monoclinic CdAl₃Mg₁₀ (Cm) by PET-MAD-S 1.6 (machine-learned potential) → heat of formation -0.01 eV/atom
rhombohedral ZnHgSeTe (R3m), -3% strain along [0001], no Poisson relaxation by MACE-MPA-0 (machine-learned potential) → lowest Γ-point phonon frequency excluding acoustic modes (imaginary reported as negative) 25.14 1/cm
karelianite (V₂O₃), +3% uniaxial strain parallel to [0001] by PET-OMat-S (machine-learned potential) → average volume per atom 10.8 Å³ per atom [observed: unstrained V2O3 (R-3c): volume 9.86 Å³/atom (diffraction)]
6H-SiC, initial space group P63mc by PBE+D3(BJ) → calculated band-gap energy 2.10 eV [observed: band gap 3.0 eV (6H, UV-Vis-NIR transmission)]
In4Te2SeS (P3m1), P3m1 order with 12% unlike pairs by PBE+D3(BJ) → calculated density 5.498 g/cm^3, mean nearest-neighbour distance 2.716 Å, lattice constant a 4.132 Å, c-axis lattice parameter 33.73 Å
Sr2ZrVO6 (P4/mmm) by PBE → density of states within about 0.2 eV of the Fermi energy 0.287 states/eV per atom, spin polarization near E_F 91.80 %, maximum local spin moment 1.024 Bohr magnetons
δ-ZrH2 (Fm-3m) by PET-MAD-S 1.6 (machine-learned potential) (remark: doubtful: the cell is unstable against strain in DFT) → arithmetic mean of the Voigt and Reuss shear moduli 29.55 GPa, Hill-averaged Young's modulus 80.35 GPa, elastic stiffness c11 110.7 GPa, elastic stiffness c12 87.52 GPa, elastic stiffness c44 54.21 GPa, VRH Poisson's ratio 0.359
Ga₂SeTe₂, free-standing 2D crystal by r2SCAN → work function Φ 5.31 eV
ZrMoGeSi3 (Amm2) by PBEsol → average volume per atom 15.1 Å³ per atom
tetragonal NbFePb₂O₆ (P4/mmm) by PBE (remark: not the ground state) → density of states within about 0.2 eV of the Fermi energy 0.268 states/eV per atom, spin polarization near E_F -48.61 %, maximum local spin moment 3.479 Bohr magnetons [observed: PbFe0.5Nb0.5O3 (alloy, rhombohedral perovskite, R3): ordered moment 0.8 μB (polycrystal, for Fe, 77 K, neutron diffraction)]
tetragonal BiNd₂O₂ (I4/mmm), biaxially strained by +2% in the (001) plane, cell otherwise fixed by SevenNet-l3i5 (machine-learned potential) → energy difference ΔE with respect to the unstrained lattice 10.12 meV/atom, ⟨σ_∥⟩ (tension positive) 3.412 GPa
Rh6PbGe (P-6m2), +2.4% biaxial strain in the (0001) plane by SevenNet-0 (machine-learned potential) → average volume per atom 15.7 Å³ per atom